DFT-PBEsol predicts that ZnCd3As8 in C222 has a polycrystalline transverse sound velocity of 1.948 km/s and a θD from elastic constants of 225.8 K.

In experiments on undoped PbSe (cubic, Fm-3m), the band gap is 0.27 eV (300 K). mBJ gives Cl substituting for Se in rock-salt PbSe in Fm-3m (1 in 16) a theoretical max. energy gap near EF of 0.748 eV and a theoretical highest occupied to lowest unoccupied eigenvalue gap of 0.000 eV.

DFT-r2SCAN predicts that Na₉Sb₂P in Immm, No. 71 (remark: doubtful) has a directional harmonic mean hole mass ⟨1/mh*⟩⁻¹ of 0.327 m0.

DFT-PBEsol gives cobalt on the chromium site in NaLiCr₂F₈ in Immm, No. 71 (1 in 6) a substitution energy of 3.18 eV.

DFT-PBE predicts that the neutral zinc self-interstitial in zinc-blende ZnSe (32-atom cell) has a largest displacement of a host atom of 0.106 Å.

DFT-HSE06 predicts that neutral antisite antimony on the phosphorus sublattice in In₃P₂Sb in I-4m2, No. 119 (30-atom cell) has a theoretical max. energy gap near EF of 0.869 eV and a theoretical highest occupied to lowest unoccupied eigenvalue gap of 0.869 eV.

r2SCAN+D3(BJ) predicts that a two-dimensional structure of InGaSSe in R3m, No. 160 (3 layers) has a CBM effective mass of 0.18 m0.

DFT (LDA) gives a two-dimensional structure of BiCrS₂Br₂ in Pmm2, No. 25 (1 layer) (remark: doubtful) an electron work function of 6.17 eV.

r2SCAN+rVV10 gives tungsten on the molybdenum site in NbMoN₂ in P-6m2, No. 187 (1 in 9) a substitution energy of 0.37 eV.

DFT-PBEsol gives Cu₂Al₃ in P-3m1, No. 164 a N(E) within ~0.4 eV of EF of 0.266 states/eV per atom.

PBE+D3(BJ) gives neutral copper in an interstitial position in beta-tritin tetranitride in P6₃/m, No. 176 (28-atom cell, N-rich) (remark: doubtful: it includes the strain energy of another functional's geometry) an E_form of 1.08 eV.

DFT-PBE gives a thin (110)-oriented layer of elemental lithium (about 10 Å thick, with Pb for the outermost Li) an electron work function of 4.03 eV.

DFT-PBE predicts that F substituting for C in HfZrC2 in R-3m (7.14% F) has a N(E) within ~0.4 eV of EF of 0.196 states/eV per atom.

vdW-DF-C09 predicts that S substituting for As in Ga2NAs in R3m (1 in 7) has a N(E) within ~0.4 eV of EF of 0.107 states/eV per atom.

In the lab, SrAl4 (body-centred tetragonal, I4/mmm) shows a work function of 3.05 eV (film, (001) face, UPS secondary electron cutoff). DFT-PBEsol predicts that the (100) surface of SrAl4 in I4/mmm (8.8 Å film) has an electron work function of 3.78 eV.

optB88-vdW gives Al substituting for Sn in SnSi2Ge3 in P3m1 (1 in 4) (remark: doubtful: it includes the strain energy of another functional's geometry) a substitution energy of -0.27 eV.

Measurements on bulk ZrO2 (phase not stated) find a band gap of 5.8 eV (indirect). HSE06@PBE predicts that the (001) surface of anatase-type ZrO2 in I41/amd (10.8 Å film) has a theoretical E_gap of 5.09 eV.

In experiments on CuGaS2 (chalcopyrite, I-42d), the density is 4.35 g/cm³. DFT-PBE gives copper thiogallate in Pmn2₁, No. 31 a unit-cell edge length a of 3.827 Å, a cell length b of 7.577 Å, a lattice constant c of 5.361 Å, a ρ_calc of 4.217 g cm⁻³, an average nearest-neighbor distance of 2.274 Å and a minimum nearest-neighbour distance of 2.223 Å.

DFT-PBEsol predicts that LiScNCl in R3m has a B0 of 72 GPa.

r2SCAN0 gives Sn2Ge3Si3 in P3m1 (remark: doubtful) a theoretical max. energy gap near EF of 0.355 eV and a theoretical highest occupied to lowest unoccupied eigenvalue gap of 0.355 eV.

DFT-r2SCAN gives a neutral B interstitial in Nb3C2I in P-3m1 (24-atom cell) a N(E) within ~0.4 eV of EF of 0.391 states/eV per atom.

DFT-PBE predicts that the (110) surface of FeNi3ZnAl3 in P4mm (8.3 Å film) has an electron work function of 4.72 eV.

PBE0@PBE gives a (11-20)-oriented surface of Zn₃S₂Se in P3m1, No. 156 (3.9 Å film) a VBM depth below vacuum of 7.15 eV.

Experiment gives Al0.5In0.5N (alloy, wurtzite, P63mc) an optical gap of 2.56 eV (film, sputtered on sapphire, degenerate n-type 10^20-10^21 cm-3, Burstein-Moss shifted). revPBE gives AlInN₂ in P-4m2, No. 115 a theoretical E_gap of 1.10 eV.